Formula  Space group  System  Method  Remark  Result  measured
AlNbO<sub>6</sub>Pb<sub>2</sub>  P4/mmm  -  MACE-MPA-0 (machine-learned potential)  -  G<sub>VRH</sub> 91.24 GPa; VRH Young's modulus 231.4 GPa; elastic modulus C<sub>11</sub> 293.7 GPa; elastic modulus C<sub>12</sub> 104.6 GPa; elastic modulus C<sub>13</sub> 113.7 GPa; elastic modulus C<sub>33</sub> 247.8 GPa  -
Ge<sub>3</sub>Si  R-3m  -  GFN1-xTB (tight binding)  -  mean atomic volume 23.7 A^3/atom  -
beta-quartz silicon dioxide  -  -  PBE  -  mean atomic volume 14.0 A^3/atom  volume = 13.23 Å³/atom (diffraction)
Ca<sub>2</sub>O<sub>6</sub>TiZr  I4/m  -  WC  doubtful  direction-averaged hole mass m<sub>h</sub> (harmonic mean) 0.740 mₑ  -
InLiO  P4/mmm  +3% biaxial strain in the (110) plane  WC  -  average DOS within approximately ±0.2 eV of the Fermi level 0.165 states/eV per atom; ⟨v<sub>F</sub>⟩ 7.169 10⁵ m/s  -
CeGd<sub>3</sub>O<sub>4</sub>  Amm2  at 15 GPa  PBE  -  mean atomic volume 17.6 A^3/atom  -
CdClCsI<sub>2</sub>  Pmmm  -  HSE06@PBE  -  theoretical direct gap E<sub>g</sub>,dir 2.589 eV  -
GeSe<sub>8</sub>Sn<sub>3</sub>  P2/m  -  mBJ  -  theoretical E<sub>g</sub> 0.64 eV  -
B<sub>3</sub>InP<sub>4</sub>  P-43m  +1.6% uniaxial strain along [111]  PBE  -  mean atomic volume 15.1 A^3/atom  -
La<sub>2</sub>ScV  Pmm2  -  LDA  -  unit cell dimension b 4.996 Å; c-axis lattice parameter 5.671 Å; density 6.387 g/cm3; average distance from each atom to its closest neighbor 3.094 Å  -
zinc metatitanate  C2/m  on the lattice of ZnSnO3  PBE  -  theoretical E<sub>g</sub> 2.47 eV  unstrained ZnTiO3 (R-3): band gap = 3.1 eV
ClLaTe  P4/nmm  -2.4% uniaxial strain along [110]  PBE0  -  theoretical direct gap E<sub>g</sub>,dir 1.720 eV  -
Hg<sub>6</sub>S<sub>2</sub>Se<sub>3</sub>Te  P3m1  +2% biaxial strain in the (0001) plane, other dimensions held  LDA  -  strain energy per atom 8.488 meV atom⁻¹; half-trace of the in-plane stress tensor (compression negative) 2.351 GPa  -
BaF<sub>11</sub>LiMn<sub>2</sub>  I4/mcm  -  PBE+U  -  magnetic moment per atom 0.40 μ_B/atom  -
CdS<sub>2</sub>Zn  P3m1  -2% biaxial strain in the (11-20) plane  HSE06@PBE  -  theoretical E<sub>g</sub> 2.46 eV  -
gold monobromide  I4<sub>1</sub>/amd  -  r2SCAN  -  direction-averaged hole mass m<sub>h</sub> (harmonic mean) 0.737 mₑ  -
As<sub>5</sub>In<sub>7</sub>PSb  R3m  -  PET-OMAD-S (machine-learned potential)  -  formation energy -0.17 eV/atom  -
KLiNb<sub>2</sub>O<sub>6</sub>  R3  -  MACE-MPA-0+D3(BJ) (machine-learned potential)  -  mean atomic volume 12.7 A^3/atom  -
Ta3AlC2  P63/mmc  +1.2% biaxial strain in the (10-10) plane  PET-OMat-S (machine-learned potential)  -  mean atomic volume 13.6 A^3/atom  unstrained Ta3AlC2 (P63/mmc): volume = 13.32 Å³/atom (293 K, diffraction)
GeO<sub>6</sub>Si<sub>2</sub>  C2  -  HSE06@PBE  -  theoretical direct gap E<sub>g</sub>,dir 6.666 eV  -
Hg<sub>5</sub>STe<sub>4</sub>  R3m  -  PBEsol  -  mean atomic volume 32.9 A^3/atom  -
Al<sub>2</sub>GaSb<sub>3</sub>  P3m1  -  RPBE  -  mean atomic volume 31.2 A^3/atom  -
double perovskite La<sub>2</sub>MgO<sub>6</sub>Ti  -  -  LAK  -  theoretical direct gap E<sub>g</sub>,dir 3.950 eV  -
PtCuAl2  P2/m  +1.5% biaxial strain in the (001) plane  EAM (force field)  doubtful: it relaxed to a cell whose proportions differ from the given one's by over 8%  strain energy per atom 4.875 meV atom⁻¹; half-trace of the in-plane stress tensor (compression negative) 3.536 GPa  -